DFT results

Compound, Symmetry, System, Functional, Remark, Result, expt.
Ge2Bi2SeTe4, Cm, "+3% biaxial strain in the (001) plane, other dimensions held", GGA-PBEsol, "doubtful: the k-points may have missed a band edge, or a crossing of bands", calculated band gap 0.2 eV, -
Fe7Sn4 intermetallic, P-6m2, -, GGA-PBEsol, -, magnetic moment per atom 1.4 μB per atom, -
Sc2PbSi, Pmn21, -, PET-OMat-S (machine-learned potential), -, wavenumber of the lowest-lying optical phonon at the Brillouin zone centre (negative if imaginary) 58.72 cm-1, -
MoCrO6, Amm2, +1.5% biaxial strain in the (001) plane, r2SCAN meta-GGA, -, volume per atom 14 Å³ per atom, -
NbNiSi4 (niobium nickel silicide), F222, at a pressure of 8 GPa, optB88-vdW, -, density of electronic states g(E) within roughly 0.2 eV on either side of the Fermi level 0.702 states/eV per atom, -
Cd2HgS2Se, Imm2, cell parameters taken from HgZn2S2Se, PW91, -, hole effective mass mh* harmonically averaged over directions 0.194 m_0, -
antifluorite Li2S, Fm-3m, -, GW (G0W0@PBE), -, calculated band gap 5.1 eV, -
Sn2GeSiO8, Pmmm, +2% biaxial strain in the (100) plane, r2SCAN meta-GGA, -, a-axis length 2.962 Å; length of lattice vector b 6.579 Å; c lattice constant 6.603 Å; calculated density 6.015 g/cm³; mean NN distance 1.933 Å; shortest center-to-vertex distance in the Si coordination polyhedron 1.867 Å, -
GeHfNb3Si3, Pm, -, WC, -, density of electronic states g(E) within roughly 0.2 eV on either side of the Fermi level 0.575 states/eV per atom, -
B1 zirconium nitride, -, -, CHGNet 0.3.0 (machine-learned potential), -, volume per atom 12 Å³ per atom, volume 11.99 Å³/atom (diffraction)
C2SiTi, P3m1, biaxially strained by +1% in the (0001) plane, DFT-LDA, -, calculated band gap 1.0 eV, -
SnAs (tin arsenide), R3m, cell parameters taken from BiAs, r2SCAN+rVV10, -, calculated band gap 0.0 eV, -
Co2GeSi, Pmc2_1, uniaxial strain ∥ [100]: +1.6%, GGA-PBE, -, density of electronic states g(E) within roughly 0.2 eV on either side of the Fermi level 0.712 states/eV per atom; total energy per atom referenced to zero strain 0.840 meV per atom; axial stress under uniaxial loading (tensile positive) 1.424 GPa, -
GdIr4In2Si4, I-42m, -, PBE+U, -, a-axis length 6.942 Å; c lattice constant 8.329 Å, -
BaNaAgSnSe4, C2, at 2 GPa, revPBE, -, calculated band gap 0.8 eV, -
In2Ga2SSe3, P3m1, -, PBE+D4, -, calculated band gap 0.6 eV, -
GeSe (germanium selenide), -, "2D sheet, -1% equibiaxial in-plane strain", GGA-PBEsol, -, valence band maximum below the vacuum level 4.1 eV, -
CsRbPt3S4 (cesium rubidium platinum sulfide), Cmmm, -, GGA-PBEsol, -, hole effective mass mh* harmonically averaged over directions 1.148 m_0; energy relative to the Fmm2 ordering 0.034 meV per atom, -
NaScF4 (sodium scandium tetrafluoride), P-6, biaxially strained by +1% in the (11-20) plane, GGA-PBEsol, doubtful, electron effective mass m* 6.70 m_0, -
Pb3SnNb2O9 (lead tin niobium oxide), P4/mmm, cell parameters taken from Pb3SnTi2O9, GGA-PBEsol, -, density of electronic states g(E) within roughly 0.4 eV on either side of the Fermi level 0.268 states/eV per atom, -
In2Ga3AlN6, Pm, +0.75% biaxial strain in the (001) plane, GFN1-xTB (tight binding), -, volume per atom 14 Å³ per atom, -
InGaSeTe, Ima2, -1% biaxial strain in the (001) plane, GGA-PBEsol, -, volume per atom 26 Å³ per atom, -
C3Pb2Si3Sn2, R3m, -, DFT-LDA, -, a-axis length 3.205 Å; c lattice constant 59.69 Å; calculated density 7.244 g/cm³; mean NN distance 2.251 Å, -
HfZrO4 (HZO), P-4m2, biaxially strained by -0.8% in the (110) plane, GGA-PBEsol, -, wavenumber of the lowest-lying optical phonon at the Brillouin zone centre (negative if imaginary) 109.2 cm-1; direction-averaged optical dielectric constant 5.385, -